{"formula": "Sr2Co3O5", "sg": "Cmmm", "xc": "DFT (PBEsol)", "theoretical E_g [eV]": 0.0}
{"formula": "SnO", "sg": "Pca21", "case": "+1.5% uniaxial strain along [100]", "xc": "DSH", "energy at which optical absorption first reaches 10 per micrometre [eV]": 3.609, "optical reflectivity at a wavelength of 589 nm [%]": 19.23, "refractive index at a wavelength of 589 nm": 2.562, "extinction coefficient at 589 nm": 0.000, "refractive index at a wavelength of 193 nm": 1.710, "extinction coefficient at 193 nm": 1.364, "measured": "unstrained SnO (P4/nmm): refractive index 2.78 (at 589 nm)"}
{"formula": "α-CO", "sg": "P213, no. 198", "case": "at a pressure of 1 GPa", "xc": "HSE06+D3", "theoretical minimum vertical band gap [eV]": 7.724}
{"formula": "C4H21NO6", "sg": "P21/m, no. 11", "case": "at a pressure of 2 GPa", "xc": "r²SCAN+D3(BJ)", "electron effective mass [mₑ]": 0.88}
{"formula": "MoTaS4", "sg": "P-6m2, no. 187", "xc": "DFT-LDA", "cell volume per atom [Å3/atom]": 18}
{"formula": "Zn4SSe3", "sg": "Pc, no. 7", "xc": "r2SCAN meta-GGA", "ΔE vs. Pmn21 order [meV per atom]": 1.858}
{"formula": "ScHfIrCo", "sg": "F-43m, no. 216", "case": "+1% equibiaxial strain in (110)", "xc": "DFT-LDA", "electronic density of states near the Fermi level (within about 0.2 eV) [states/eV per atom]": 0.757, "Fermi-surface average of v_F [10⁵ m/s]": 3.783, "spin polarisation near the Fermi level [%]": -7.80, "largest on-site spin moment [μB]": 0.369, "energy difference ΔE with respect to the unstrained lattice [meV per atom]": 2.197, "average in-plane normal stress (+ tensile, − compressive) [GPa]": 2.371}
{"formula": "Ba2CoF6", "sg": "I4/mmm, no. 139", "xc": "HSE06 hybrid DFT", "net spin moment [μB per atom]": 0.3}
{"formula": "UHg2", "sg": "P6/mmm, no. 191", "case": "+3.6% equibiaxial strain in (0001)", "xc": "DFT (PBEsol)", "net spin moment [μB per atom]": 1.1}
{"formula": "MnF3", "sg": "C2/c", "case": "spins up-up-down-down", "xc": "DFT (PBEsol)", "avg. NN distance r_NN [angstrom]": 1.910}
{"formula": "V2MoSn", "sg": "Ama2, no. 40", "case": "+1.5% equibiaxial strain in (010)", "xc": "r2SCAN meta-GGA", "distance from Sn to its farthest first-shell neighbor [angstrom]": 2.841, "strain perpendicular to the (010) plane [%]": -1.393}
{"formula": "C2H6Zn", "sg": "P21/c, no. 14", "case": "at a pressure of 3 GPa", "xc": "r²SCAN+D4", "remark": "doubtful", "directional harmonic mean hole mass ⟨1/m_h*⟩⁻¹ [mₑ]": 1.659}
{"formula": "Mg2SiO4", "sg": "P-3m1, no. 164", "case": "(0001) plane strained biaxially by -2.4%, remaining dimensions unchanged", "xc": "r2SCAN meta-GGA", "directional harmonic mean hole mass ⟨1/m_h*⟩⁻¹ [mₑ]": 3.474, "average in-plane normal stress (+ tensile, − compressive) [GPa]": -7.534}
{"formula": "LaPd4Zn", "sg": "Cmmm, no. 65", "xc": "DFT (PBEsol)", "electronic density of states near the Fermi level (within about 0.2 eV) [states/eV per atom]": 0.384}
{"formula": "Sc3Zn4Si4", "sg": "Immm, no. 71", "xc": "PET-OMat-S (machine-learned potential)", "shear modulus (VRH average) [GPa]": 28.67, "VRH-averaged elastic modulus E [GPa]": 77.64, "Poisson's ratio ν_H in the Hill approximation": 0.354, "polycrystalline longitudinal sound velocity [km/s]": 5.230, "transverse sound velocity v_t of the polycrystalline aggregate [km/s]": 2.486, "Debye temperature (elastic) [K]": 326.7}
{"formula": "B2 NiAl", "xc": "PET-OMat-S (machine-learned potential)", "Debye temperature (elastic) [K]": 511.4}
{"formula": "GaAlO3", "sg": "R3m, no. 160", "xc": "GW (G0W0@PBE)", "theoretical minimum vertical band gap [eV]": 5.044, "measured": "GaAlO3 (alloy, R-3c): band gap 6.45 eV (film, XPS energy-loss onset)"}
{"formula": "HgAl2Po4", "sg": "I-4, no. 82", "case": "+3% equibiaxial strain in (001)", "xc": "HSE06 hybrid DFT", "theoretical E_g [eV]": 0.8}
{"formula": "chalcopyrite CuAlS2", "xc": "WC", "theoretical minimum vertical band gap [eV]": 1.722, "measured": "band gap 3.49 eV (chalcopyrite)"}
{"formula": "C10H10Cl2CdN6O2", "sg": "P-1, no. 2", "case": "+1.2% equibiaxial strain in (001)", "xc": "HSE06+D3", "theoretical E_g [eV]": 3.9}
{"formula": "Y2Co4SiGe", "sg": "Amm2, no. 38", "case": "↑↓↑↓ spin stacking of (110) planes", "xc": "DFT (PBEsol)", "cell volume per atom [Å3/atom]": 15}
{"formula": "SrCu2O2", "sg": "I41/amd", "xc": "r2SCAN meta-GGA", "cell parameter a [angstrom]": 5.457, "c [angstrom]": 9.843, "ρ [g/cc]": 5.590, "avg. NN distance r_NN [angstrom]": 1.964, "min. O–1NN distance [angstrom]": 1.841, "distance from O to its farthest first-shell neighbor [angstrom]": 1.841, "measured": "a = 5.469, c = 9.826 Å (powder), density 5.54 g/cm³ (single crystal, X-ray density, X-ray diffraction)"}
{"formula": "NiCuIn", "sg": "Imma, no. 74", "case": "at a pressure of 4.5 GPa", "xc": "HSE06 hybrid DFT", "electronic density of states near the Fermi level (within about 0.2 eV) [states/eV per atom]": 0.351}
{"formula": "W2TiS2Se4", "sg": "P3m1", "case": "-1.2% uniaxial strain along [11-20]", "xc": "DFT-LDA", "electronic density of states near the Fermi level (within about 0.2 eV) [states/eV per atom]": 0.252}